Simulation summary

Q: What does r2SCAN+rVV10 give for 1T-NbSe2 (P-3m1)?
A: The electronic DOS in a window of about ±0.2 eV centered on the Fermi energy is 0.596 states/eV per atom and the avg. Fermi velocity v_F is 4.580 10⁵ m/s.

Q: What does HSE06+D3 give for beta-indium(II) selenide?
A: The volume per atom is 30.3 Å3/atom.

Q: What does optPBE-vdW give for TlPbIBr2 (#36) (remark: doubtful)?
A: The hole effective mass m_h* harmonically averaged over directions is 0.833 m_0.

Task: estimate the DFT (r2SCAN) result for Sc5Co (C2/m).
Answer: minimum first-shell distance around Co 2.614 Å and distance from Co to its farthest first-shell neighbor 2.808 Å

Task: estimate the DFT (r2SCAN) result for BaMo2O5 (#12).
Answer: average distance from the Mo site to its first coordination shell 2.029 Å

Task: estimate the DFT-PBEsol result for SrMnNiGe2 (#22) (I-4m2 order).
Answer: electronic DOS in a window of about ±0.4 eV centered on the Fermi energy 0.657 states/eV per atom, spin polarization around the Fermi energy 7.32 % and highest spin magnetic moment among all atomic sites 2.773 Bohr magnetons

Task: estimate the vdW-DF-cx result for Na3NO3Se (#161).
Answer: CBM effective mass 0.45 m_0

Task: estimate the hybrid DFT (HSE06) result for TlInBiH (#156).
Answer: theoretical band gap E_g 0.46 eV

Task: estimate the LAK result for AuCu2Li (I-4m2) (+2.4% biaxial strain in the (110) plane, other dimensions held).
Answer: theoretical band gap E_g 0.00 eV

Task: estimate the PET-OMat-S (machine-learned potential) result for Ti4MnPd3 (#123).
Answer: bulk elastic modulus 151 GPa

Task: estimate the PET-OMAD-S (machine-learned potential) result for Rb2SrSn2S4 (#12) (+1% biaxial strain in the (001) plane).
Answer: volume per atom 29.9 Å3/atom

Q: What does r2SCAN+D3(BJ) give for C13H6S12 (#2) (at 0.5 GPa)?
A: The hole effective mass m_h* harmonically averaged over directions is 1.128 m_0.

Q: What does GAM give for Hf2TiPd4P4 (Pm) (-0.75% uniaxial strain along [001])?
A: The volume per atom is 15.6 Å3/atom.

Q: What does hybrid DFT (HSE06) give for Cu2CoAl3 (#123)?
A: The magnetic moment is 0.12 μB per atom.

Task: estimate the DFT (r2SCAN) result for LuSeO3F (#2) (-0.5% biaxial strain in the (001) plane) (remark: doubtful).
Answer: CBM effective mass 1.95 m_0

Q: What does MACE-MPA-0 (machine-learned potential) give for MnCoSi (#189)?
A: The arithmetic mean of the Voigt and Reuss shear moduli is 72.74 GPa, the aggregate Young's modulus Y (VRH) is 189.1 GPa, the elastic stiffness constant C11 is 243.7 GPa, the elastic stiffness constant C12 is 81.19 GPa, the elastic stiffness constant C13 is 145.0 GPa and the elastic stiffness constant C33 is 186.2 GPa.

Q: What does DFT (LDA) give for ZrSnSe2Te2 (#10)?
A: The electronic DOS in a window of about ±0.2 eV centered on the Fermi energy is 0.383 states/eV per atom.

Q: What does DFT-PBEsol give for InPSTe2 (#44)?
A: The volume per atom is 25.4 Å3/atom.

Q: What does r2SCAN+D3(BJ) give for ordered Hf0.5Zr0.5SeTe (#164) (+1% biaxial strain in the (0001) plane, other dimensions held)?
A: The energy difference ΔE with respect to the unstrained lattice is 1.665 meV atom⁻¹ and the half-trace of the in-plane stress tensor (compression negative) is 1.077 GPa.

Q: What does HSE06+D3(BJ) give for C17H15NO4 (#1) (remark: doubtful: it includes the strain energy of another functional's geometry)?
A: The E_f is -0.12 eV/atom.

Task: estimate the optPBE-vdW result for NaScAg2Cl6 (#146) (at 6 GPa).
Answer: hole effective mass m_h* harmonically averaged over directions 3.422 m_0

Q: What does hybrid DFT (HSE06) give for TiPtAl2 (#123) (remark: doubtful: it includes the strain energy of another functional's geometry)?
A: The E_f is -0.82 eV/atom.

Q: What does vdW-DF2 give for TaNi7 (#187) (remark: doubtful: it includes the strain energy of another functional's geometry)?
A: The E_f is -0.06 eV/atom.

Q: What does DFT (LDA) give for ordered Ba0.5Sr0.5S0.5Te0.5 (#160)?
A: The Debye temperature derived from elastic moduli is 238.4 K.

Task: estimate the PET-OMAD-S (machine-learned potential) result for cristobalite-type germanium oxide (#92) (+2% uniaxial strain along [100]).
Answer: volume per atom 15.0 Å3/atom
As measured, unstrained GeO2 (P42/mnm) has a volume of 9.26 Å³/atom (diffraction).

Task: estimate the DFT (LDA) result for BaNi2Ge (P63/mmc).
Answer: electronic DOS in a window of about ±0.2 eV centered on the Fermi energy 0.817 states/eV per atom

Task: estimate the OFR2 result for CaYFe2O5 (#123).
Answer: electronic DOS in a window of about ±0.2 eV centered on the Fermi energy 0.391 states/eV per atom, spin polarization around the Fermi energy -46.77 % and highest spin magnetic moment among all atomic sites 3.269 Bohr magnetons

Task: estimate the DFT (r2SCAN) result for TaHg5 (#123) (remark: doubtful: it relaxed to a cell whose proportions differ from the given one's by over 8%).
Answer: E_f 0.27 eV/atom

Task: estimate the hybrid DFT (HSE06) result for AlO (aluminum(II) oxide) (#44) (-1% biaxial strain in the (010) plane).
Answer: theoretical band gap E_g 3.08 eV

Task: estimate the DFT (r2SCAN) result for ordered HgS0.25Te0.75 (#160).
Answer: volume per atom 33.2 Å3/atom

Q: What does DFT (r2SCAN) give for MoCu3Al6 (#156)?
A: The D_calc is 4.912 g/cm^3, the nearest-neighbor distance averaged over all atoms is 2.503 Å, the lattice parameter a is 4.098 Å, the unit-cell edge length c is 10.42 Å and the average Mo-site bond length (11 nearest neighbors) is 2.703 Å.

Q: What does DFT-PBEsol give for MgTiS3 (#15)?
A: The theoretical min. direct gap is 1.379 eV.